DFT results

With HSE06 hybrid DFT, we obtain for Cu2ThI6 in C2/m a calculated Eg^dir of 3.22 eV and a calculated band-gap energy (incl. SOC) of 2.97 eV.
Calculations on ZrSn3O8 in P21212 with DFT (PBEsol) yield a theoretical density of 6.60 g cm⁻³ and a decomposition energy ΔEd (compound minus competing phases) of 39 meV/atom.
Calculations on the (011) surface of Co2OsGe2As4 in P21/c (no spin) with r2SCAN meta-GGA yield a workfunction of 4.85 eV.
Calculations on CaMgO6TaY in Pc, no. 7 with HSE06 hybrid DFT yield a calculated band gap Eg of 6.03 eV.
Calculations on the (001) surface of Ti2Sb3S4 in P-1 with r2SCAN+D4 yield a surface energy of 0.14 J m-2.
With r2SCANh, we obtain for CdI2-type MnO2 a calculated Eg^dir of 3.53 eV, a theoretical density of 4.38 g cm⁻³ and a decomposition energy ΔEd (compound minus competing phases) of 73 meV/atom. In experiments on MnO2 (nsutite (γ-MnO2)), the density is 4.86 g/cm³ (calculated from cell; natural, about 6-7% Mn2+ with OH, X-ray). In experiments on MnO2 (pyrolusite, P42/mnm), the band gap is 0.25 eV.
With a learned potential, on a structure that the potential relaxed and DFT didn't, we obtain for N3ScW in R3c, no. 161 a volume of the MLFF-optimized structure without DFT optimization of 11.48 Å³/atom, an E_f (MLIP energy and geometry, not DFT-relaxed) of -0.924 eV atom⁻¹ and a MLP-predicted formation energy with respect to competing phases for a structure relaxed by the MLP only, without DFT of 118 meV/atom.
Calculations on the (0001) surface of Bi7Mg5Te16 in R3m with RPBE yield a RPBE adsorption energy of CO of -0.01 eV.
With r2SCAN meta-GGA, we obtain for Cu2MoO4 in Fddd a volume of 14.7 Å³/atom.
With r2SCAN meta-GGA, we obtain for Co13Mn8Sb8 in F-43m, no. 216 a modulus of rigidity (G) of 82 GPa and a Young's modulus (Y) of 207 GPa.
Calculations on a fluorine interstitial defect (F(i)) in AlAsO6Ti in P4_2nm, no. 102 with r2SCAN, against HSE06's band edges yield an EC − ED of 1.51 eV, a deepest defect level measured from the nearest band edge of 1.51 eV and an acceptor transition level relative to the valence band maximum of 1.74 eV.
Calculations on the (010) surface of ThCoGe2 in Cmcm (no spin) with r2SCAN meta-GGA yield a workfunction of 4.73 eV.
With r2SCAN+rVV10, we obtain for GeLi in P4_2/n, no. 86 a theoretical density of 3.63 g cm⁻³, a decomposition energy ΔEd (compound minus competing phases) of 202 meV/atom, a cohesive energy of 2.94 eV atom⁻¹ and a D(EF) of 0.17 per eV per atom. Measurements on GeLi (I41/a) find a density of 3.75 g/cm³.
With r2SCAN meta-GGA, we obtain for Al8TaTi3 in Imm2, no. 44 a theoretical density of 4.75 g cm⁻³, a decomposition energy ΔEd (compound minus competing phases) of 19 meV/atom, a cohesive energy of 4.65 eV atom⁻¹ and a D(EF) of 0.41 per eV per atom.
With r2SCAN meta-GGA, we obtain for BiO6SbSc2 in R3, no. 146 (remark: with spin-orbit coupling) a decomposition energy ΔEd (compound minus competing phases) of 98 meV/atom.
Calculations on MgPdTe2 in P4/mmm, no. 123 with r2SCAN+rVV10 yield a theoretical density of 6.91 g cm⁻³, a decomposition energy ΔEd (compound minus competing phases) of 105 meV/atom, a cohesive energy of 3.41 eV atom⁻¹ and a D(EF) of 0.31 per eV per atom.
Calculations on AsCsS3 in C2/m, no. 12 with r2SCAN+rVV10, for its lowest face yield an E_surf of 0.14 J m-2 and an ionization potential of the surface of 4.28 eV.
Calculations on La7YGa8O24 in R32 with HSE06 hybrid DFT yield a calculated band gap Eg of 5.53 eV.
Calculations on B4C4Li2Mg in P2/c, no. 13 with r2SCAN+rVV10 yield a modulus of rigidity (G) of 123 GPa and a Young's modulus (Y) of 295 GPa.
Calculations on the Ge4TmZr (102) surface in Amm2, no. 38 with r2SCAN meta-GGA yield a surface energy of 1.14 J m-2.
With r2SCAN meta-GGA, we obtain for Ba7O24Ta8 in I4/mmm, no. 139 a volume of 13.8 Å³/atom.
With HSE06 hybrid DFT, we obtain for AgInW2O8 in P2/c a volume of 12.8 Å³/atom. When it is measured, the volume is 12.95 Å³/atom (diffraction).
Calculations on KYZrO4 in Pmmn with r2SCAN meta-GGA yield a total magnetic moment per atom of 0.00 μB per atom.
Calculations on La6NbO12 in R-3, no. 148 with DFT (PBEsol) yield a bulk modulus of 135 GPa.
With r2SCAN+U+rVV10, we obtain for Fe5Li3Na2O10 in R-3m, no. 166 a volume of 9.6 Å³/atom.
Calculations on Al2CaO4 in P2_1/m, no. 11 with r2SCAN+U ΔSCF, scaled to measurement yield a Ce³⁺ 4f→5d_1 excitation energy of 3.41 eV and a Ce³⁺ 5d → 4f emission band position of 3.06 eV.
With r2SCAN meta-GGA, we obtain for the Ge3Ir4Sb6Se3 (02-21) surface in R-3, no. 148 (remark: on (02−21), next to Ir) an Ea(H2* dissociation, r2SCAN) of 0.00 eV and an E_ads(dissociated H2, adjacent fragments, r2SCAN) of -1.29 eV.
With r2SCAN meta-GGA, we obtain for Ni2GaGe in P21 a bulk modulus of 159 GPa.
With evGW0, we obtain for CsGaS2-mC16 in C2/c, no. 15 a calculated band gap Eg of 5.38 eV.
Calculations on the HfN3Sm2 (010) surface in Fddd, no. 70 with r2SCAN meta-GGA (remark: on (010), N next to Sm, H to N and Sm) yield an Ea(NH3* dissociation, r2SCAN) of 0.35 eV and an ETS for NH3 dissociation in r2SCAN of -0.32 eV.
Calculations on BeO6V2 in I4_1/acd, no. 142 with DFT (PBEsol) yield a volume of 16.4 Å³/atom.
Calculations on AgBe7S16TlZn7 in Cm, no. 8 with r2SCANh yield a volume of 17.9 Å³/atom.